Computed values

With r2SCAN+rVV10, we obtain for YThN2 (R-3m) a volume per atom of 15.9 Å³ per atom.

Calculations on the Zn3Se2S (010) surface (Cc) with r2SCAN+rVV10 yield a specific surface energy of 0.59 J/m².

When MgAl2O4 (cubic spinel, Fd-3m) is measured, the highest zone-centre phonon is 768 cm⁻¹ (single crystal, confocal Raman). Calculations on MgAl2O4 (Cmcm) with HSE06 hybrid DFT (remark: without LO-TO splitting) yield a top zone-centre optical mode of 809 1/cm.

As measured, SiN (phase not stated) has a density of 3.17 g/cm³ (silicocyanogen, (Si2N2)x). Calculations on SiN (Cmc21) with r2SCAN meta-GGA yield a D_calc of 2.78 g/cc and a cohesive energy E_c of 5.71 eV/atom.

Calculations on pyrochlore La2Hf2O7 (Fd-3m) with r2SCAN meta-GGA yield a magnetic moment per atom of 0.00 μ_B/atom.

With r2SCAN+rVV10, we obtain for BaAgTeF (P4/nmm) a shear elastic modulus of 18 GPa and an elastic modulus (E) of 49 GPa.

Calculations on Sr6Hf4Ti5O24 (Cm) with HSE06 hybrid DFT yield a calculated band gap E_g of 3.60 eV.

With r2SCAN meta-GGA, we obtain for the FePd5 (131) surface (Cmmm) a specific surface energy of 1.58 J/m².